DFT results

L10 VRh by SevenNet-0 (machine-learned potential) → cell volume per atom 13.7 A^3/atom; vs experiment: volume 13.58 Å³/atom (diffraction)
HfTi2S6 in C2/m by r2SCAN+D3(BJ) → cell volume per atom 20.1 A^3/atom
Gd₂Si₂O₇ in P2₁/c, no. 14 by MACE-MPA-0+D3(BJ) (machine-learned potential) → cell volume per atom 13.4 A^3/atom; vs experiment: Gd2Si2O7 (P-1): volume 12.29 Å³/atom (diffraction)
Mg₂NiO₃ in P3̄m1, no. 164 by MACE-MPA-0 (machine-learned potential) → cell volume per atom 9.7 A^3/atom